Simulation summary

InScO2 [C2/m] by AM05 → calculated band gap 0.00 eV
scheelite scandium vanadate, +2% (110) biaxial strain, out-of-plane dimension fixed by HSE06 → calculated band gap 3.89 eV; vs measured: unstrained ScVO4 (I41/amd): optical gap = 3.49 eV (77 K, lowest band of the luminescence excitation spectrum)
half-Heusler titanium cobalt antimonide, +2.4% (001) biaxial strain, out-of-plane dimension fixed by PBE0 → calculated band gap 2.03 eV
montroydite (mercury(II) oxide) by HSE06+D3 → calculated band gap 2.59 eV; vs measured: band gap = 2.2 eV
rock-salt titanium mononitride [Fm-3m], (001) in-plane biaxial strain of +1% by optPBE-vdW → calculated band gap 0.00 eV; vs measured: unstrained TiN (rock-salt (B1), Fm-3m): band gap = 0 eV (a metal, no gap)
ZrZnSb2 [Amm2] by PBEsol → calculated band gap 0.00 eV
Tl2SnSTe2 [P3m1] by HSE06 → calculated band gap 0.00 eV
Sc2SnAs [R-3m] by HSE06 → calculated band gap 0.00 eV
BeZnGe2As4 [I-4], uniaxial strain ε = +0.5% along [110] by HSE06 → calculated band gap 1.27 eV
Nb2Ru [I4/mmm] by HSEsol → calculated band gap 0.00 eV
Ta2Se3 [P2_1/m], (100) in-plane biaxial strain of -2.4% by HSE12s+SOC → calculated band gap 0.00 eV
Y2O2ClI [P4mm] by MS2 → calculated band gap 3.94 eV
BaLaAl2Ge2 [P-3m1] by r2SCAN+D3(BJ) → calculated band gap 0.00 eV
Ag2ZnGeS3Se [Cm] by HSE12s → calculated band gap 1.57 eV
AuAgIn2O4 [P-6m2], at 4 gigapascals by LDA → calculated band gap 0.00 eV
SiGe4C [P3m1], at 4.5 GPa by HSE06 → calculated band gap 0.00 eV
Ga2PAs [P3m1] by vdW-DF3-opt1 → calculated band gap 0.77 eV; vs measured: Ga2PAs (alloy, F-43m): band gap = 2.0 eV (300 K)
rock-salt scandium monoselenide, +2% (001) biaxial strain, out-of-plane dimension fixed by MS1 → calculated band gap 0.00 eV
ScAgIn [Amm2] by SOGGA → calculated band gap 0.00 eV
GaBNP [Pmc2_1], in the AlBNP lattice by r2SCAN → calculated band gap 0.36 eV
CdInGaSe2Te2 [C2], at 4 gigapascals by HSE06 → calculated band gap 1.91 eV
CdZn3Hg2S5Se [Cm], on the lattice of MgZn3Hg2S5Se by HSE06 → calculated band gap 1.45 eV
In4Al3As2Sb5 [R3m], uniaxial strain ε = +3% along [0001] by HISS → calculated band gap 0.33 eV
ZrMnCoGe [F-43m], (001) in-plane biaxial strain of +3% by HSE06 → calculated band gap 0.94 eV